Calculated properties

With PET-MAD-S 1.6 (machine-learned potential), we obtain for Ba2Pt3Zn6 in P-62m a volume of 21.2 Å³/atom.
Calculations on FeCo4Pt5 in Pmmm with PBEsol yield a volume of 13.0 Å³/atom.
Calculations on TaWMo3 in Cm with r2SCAN yield a volume of 16.2 Å³/atom.
Calculations on CoTi2S4 in C2/m with PBEsol yield a volume of 14.8 Å³/atom.
Calculations on Sc6CuTeSe in P-6 with MACE-MPA-0 (machine-learned potential) yield a volume of 21.0 Å³/atom.
With PBEsol, we obtain for Cs2BaI4 in C2/m a volume of 50.1 Å³/atom.
Calculations on Sc2PSb in P4/mmm with r2SCAN yield a volume of 22.2 Å³/atom.
Calculations on AlInN2 in P4/mmm with rSCAN yield a volume of 10.7 Å³/atom.
Calculations on BaSrBiAt in R3m with PBEsol yield a volume of 43.4 Å³/atom.
Calculations on Sc2Te3 in R-3 with r2SCAN yield a volume of 30.6 Å³/atom. In experiments on Sc2Te3 (Fddd), the volume is 29.41 Å³/atom (298 K, diffraction).
Calculations on Cs2BaCd2O4 in C2/m with PBEsol yield a volume of 22.0 Å³/atom.
Calculations on TiIr2RhAl4 in R-3m with r2SCAN (remark: not the ground state) yield a volume of 13.9 Å³/atom.
With r2SCAN, we obtain for orthorhombic perovskite lanthanum gallate a volume of 11.9 Å³/atom. Measurements on it find a volume of 11.78 Å³/atom (diffraction).
Calculations on NiC2N2Se2 in C2/m with LDA yield a volume of 16.1 Å³/atom.
With PBEsol, we obtain for Pt3Sn4 in C2/m a volume of 20.5 Å³/atom.
With PBEsol, we obtain for Sc2SiSe in R-3m a volume of 19.8 Å³/atom.